Computed values

We ran PBE on TaRuN2 (space group #187) and found that its volume is 11 Å³ per atom.
When Bi2TaNbO8 (space group Pm) (+3% uniaxial strain along [100]) is calculated with PBEsol, the volume is 14 Å³ per atom.
When MoCrB8 (space group #12) ([010] axis strained uniaxially by +1.6%) is calculated with PET-OMat-S (machine-learned potential), the volume is 8 Å³ per atom.
We ran GFN1-xTB (tight binding) on In2GaAlN4 (space group #8) (biaxial ε∥ = +1%, (001) plane) and found that its volume is 15 Å³ per atom.
When Bi2O2Se (space group R-3m) is calculated with PBE+D3(BJ), the volume is 20 Å³ per atom. Experiment gives Bi2O2Se (I4/mmm) a volume of 18.49 Å³/atom (diffraction).
We ran PET-OMat-S (machine-learned potential) on Fe3Ni5 (space group Pmm2) (-1% biaxial strain in the (001) plane) and found that its volume is 11 Å³ per atom.
We ran MACE-MPA-0+D3(BJ) (machine-learned potential) on ordered In0.5Ga0.5Te (space group #187) and found that its volume is 32 Å³ per atom.
When Al13Os4 (space group #12) ([100] axis strained uniaxially by +0.75%) is calculated with PET-OMat-S (machine-learned potential), the volume is 16 Å³ per atom.
We ran PET-MAD-S 1.6 (machine-learned potential) on RuCoNi2Si8 (space group R3m) and found that its volume is 13 Å³ per atom.
We ran PBE+D3(BJ) on thortveitite-type In2Ge2O7 (space group C2/m) (+0.5% uniaxial strain along [001]) and found that its volume is 13 Å³ per atom. Measurements on unstrained In2Ge2O7 (C2/m) find a volume of 12.54 Å³/atom (diffraction).
We ran PBE on Bi2FeAlO6 (space group #148) and found that its volume is 12 Å³ per atom.
We ran EAM (force field) on CoNiCu2 (space group P4mm) (-3.6% biaxial strain in the (001) plane) and found that its volume is 11 Å³ per atom.
When RbHgMnF6 (space group #74) is calculated with PBE+U, the volume is 17 Å³ per atom.
When SnSi6Ge7 (space group #146) is calculated with GFN1-xTB (tight binding), the volume is 24 Å³ per atom.
When ScGaO3 (space group #8) is calculated with r2SCAN, the volume is 11 Å³ per atom.
We ran SevenNet-l3i5 (machine-learned potential) on BaCuCoAs2 (space group #22) and found that its volume is 21 Å³ per atom.